Task: estimate the r2SCAN+rVV10 result for SrBiNbO5 [Pnma].
Answer: atomic volume 14 Å³ per atom

Task: estimate the r2SCAN result for CsCr3H10 [C2/m].
Answer: atomic volume 13 Å³ per atom

Q: What does r2SCAN+rVV10 give for PdCrSe3 [P2_1/m]?
A: The atomic volume is 20 Å³ per atom.

Task: estimate the r2SCAN result for CoInSn2 [Immm].
Answer: atomic volume 22 Å³ per atom

Task: estimate the r2SCAN result for Ca2La2O5 [C2/m].
Answer: atomic volume 17 Å³ per atom

Q: What does r2SCAN give for MgMoCo [Ama2]?
A: The atomic volume is 16 Å³ per atom.

Q: What does r2SCAN+rVV10 give for NbSe5 [Cmcm]?
A: The atomic volume is 25 Å³ per atom.

Q: What does r2SCAN give for La3O4 [R-3m]?
A: The atomic volume is 20 Å³ per atom.

Q: What does r2SCAN give for Ta5B3 [I4/mmm]?
A: The atomic volume is 14 Å³ per atom.

Task: estimate the r2SCAN result for rock-salt ThN [Fm-3m].
Answer: atomic volume 17 Å³ per atom
As measured, ThN (Fm-3m) has a volume of 17.07 Å³/atom (diffraction).

Q: What does r2SCAN+U give for MnIr2O5 [Pmn2_1]?
A: The atomic volume is 11 Å³ per atom.

Q: What does r2SCAN+rVV10 give for Ag2ScSbO5 [Imm2]?
A: The atomic volume is 13 Å³ per atom.